Task: estimate the PET-OMat-S (machine-learned potential) result for titanium germanide (Ti3Ge) (I4/mmm).
Answer: elastic constant C44 71.15 GPa and Poisson's ratio (Hill average) 0.307

Q: What does GGA-PBEsol give for GaAlNP (P3m1)?
A: The elastic constant C44 is 51.99 GPa, the Poisson's ratio (Hill average) is 0.280, the Vickers hardness (empirical estimate) is 8.904 GPa, the longitudinal speed of sound in a polycrystal is 7.051 km/s, the transverse speed of sound in a polycrystal is 3.896 km/s and the elastic Debye temperature is 522.4 K.

Q: What does PET-OMAD-S (machine-learned potential) give for intermetallic MgCuZn2 (P4/mmm)?
A: The elastic constant C44 is 67.64 GPa, the Poisson's ratio (Hill average) is 0.326, the longitudinal speed of sound in a polycrystal is 4.375 km/s, the transverse speed of sound in a polycrystal is 2.224 km/s and the elastic Debye temperature is 304.8 K.

Task: estimate the GGA-PBEsol result for lead cadmium telluride (Pb3CdTe4) (P4/mmm).
Answer: elastic constant C44 13.09 GPa, Poisson's ratio (Hill average) 0.278, longitudinal speed of sound in a polycrystal 3.103 km/s, transverse speed of sound in a polycrystal 1.721 km/s and elastic Debye temperature 179.9 K

Experiment gives KCdSb (tetragonal, P4/nmm) a longitudinal speed of sound of 2.688 km/s (ceramic, 300 K, ultrasonic echometer) and a transverse speed of sound of 1.565 km/s (ceramic, 300 K, ultrasonic echometer).
Q: What does GGA-PBEsol give for potassium cadmium antimonide (KCdSb) (P6_3/mmc)?
A: The elastic constant C44 is 11.23 GPa, the Poisson's ratio (Hill average) is 0.224, the longitudinal speed of sound in a polycrystal is 3.184 km/s, the transverse speed of sound in a polycrystal is 1.898 km/s and the elastic Debye temperature is 194.4 K.

Task: estimate the PET-OMat-S (machine-learned potential) result for calcium lanthanum nickel arsenide (CaLaNi2As2) (P-3m1).
Answer: elastic constant C44 35.65 GPa, Poisson's ratio (Hill average) 0.299, longitudinal speed of sound in a polycrystal 4.567 km/s, transverse speed of sound in a polycrystal 2.447 km/s and elastic Debye temperature 299.0 K

Task: estimate the PET-MAD-S 1.6 (machine-learned potential) result for ordered Mg0.8Cd0.2Te (R3m).
Answer: elastic constant C44 10.66 GPa, Poisson's ratio (Hill average) 0.348, longitudinal speed of sound in a polycrystal 3.545 km/s, transverse speed of sound in a polycrystal 1.710 km/s and elastic Debye temperature 176.6 K

Q: What does DFT-LDA give for intermetallic NbRhPb (F-43m)?
A: The elastic constant C44 is 58.01 GPa, the Poisson's ratio (Hill average) is 0.345, the longitudinal speed of sound in a polycrystal is 4.672 km/s, the transverse speed of sound in a polycrystal is 2.271 km/s and the elastic Debye temperature is 281.3 K.